GaSCl (P3m1, #156); r²SCAN+rVV10; volume 23 Å³/atom
Ba2SrOs3Ir3B6 (F222, #22); DFT (r2SCAN); volume 16 Å³/atom
body-centered cubic SF6; rev-vdW-DF2; volume 14 Å³/atom; vs experiment: SF6 (C2/m): volume = 12.64 Å³/atom (diffraction)
TbThSe2 (R-3m, #166); DFT-PBEsol; volume 24 Å³/atom